First-principles data

[DFT-r2SCAN] tetragonal YScTa₂O₈ (I4̄, no. 82): V/N = 11.7 A^3/atom
[r2SCAN+D3(BJ)] monoclinic Ta₅S₈ (C2/m, no. 12), at 3 GPa: electronic DOS in a window of about ±0.4 eV centered on the Fermi energy = 0.305 states/eV per atom
[DFT-PBEsol] triclinic Ag₂Sn₃GeAs₆ (P1, no. 1): V/N = 26.4 A^3/atom
[rev-vdW-DF2] V5S2Se4Te4 (P3m1), on the lattice of Sn5S2Se4Te4: electronic DOS in a window of about ±0.4 eV centered on the Fermi energy = 1.029 states/eV per atom, electron spin polarization in an energy window around EF = 72.34 %, max. atomic spin moment ms = 1.625 Bohr magnetons
[r2SCAN+rVV10] orthorhombic TiHf₂TaSi₄ (Pmmm, no. 47), +1.5% uniaxial strain along [100]: electronic DOS in a window of about ±0.2 eV centered on the Fermi energy = 0.487 states/eV per atom
[LAK] AgI4 (C2/m) (remark: doubtful: the average over energy may be far from the value at the Fermi level itself, and can even change the other way): electronic DOS in a window of about ±0.2 eV centered on the Fermi energy = 0.427 states/eV per atom
[DFT-r2SCAN] tetragonal YPt₂B₂C (I4/mmm, no. 139): formation enthalpy = -0.72 eV atom⁻¹
[DFT-PBEsol] tetragonal DyCu₂Sn₂ (I4/mmm, no. 139): mass per unit volume = 8.671 g/cm^3, mean nearest-neighbor separation = 2.702 Å, unit cell dimension a = 4.253 Å, unit cell dimension c = 11.16 Å, mean bond length between the Sn site and its 5 nearest neighbours = 2.593 Å
[EAM (force field)] A15 Ta₃Au: polycrystalline P-wave velocity = 3.884 km/s, transverse acoustic velocity vT in polycrystalline form = 1.756 km/s, Debye characteristic temperature from elastic data = 221.1 K
[DFT (LDA)] monoclinic AuAlSnSe₄ (C2, no. 5), C2 order: V/N = 24.9 A^3/atom
[DFT-HSE06] monoclinic Sn₂SSeTe₂ (C2, no. 5), C2 order with 50% unlike pairs (remark: doubtful: it includes the strain energy of another functional's geometry): energy relative to the C2 ordering with 100% unlike pairs = 6.914 meV/atom
[r2SCANh] B4 ZnO, -1.2% biaxial strain in the (10-10) plane: computed Eg = 2.11 eV [lab value: unstrained ZnO (wurtzite, P63mc): band gap = 3.2 eV]
[SCAN0] orthorhombic Tl₂BiSbO₈ (Immm, no. 71): computed Eg = 1.06 eV
[MACE-MPA-0 (machine-learned potential)] hexagonal HfWN₂ (P6̄, no. 174), +0.8% biaxial strain in the (10-10) plane: E_strain = 0.587 meV/atom, direction-averaged in-plane stress σip (positive for tension) = 1.210 GPa
[PET-MAD-S 1.6 (machine-learned potential)] zinc-blende CdSe: bulk elastic modulus = 48 GPa [lab value: CdSe (wurtzite, P63mc): bulk modulus = 53 GPa]
[MACE-MPA-0 (machine-learned potential)] tetragonal Y₄HfNi₅ (P4/mmm, no. 123): V/N = 19.0 A^3/atom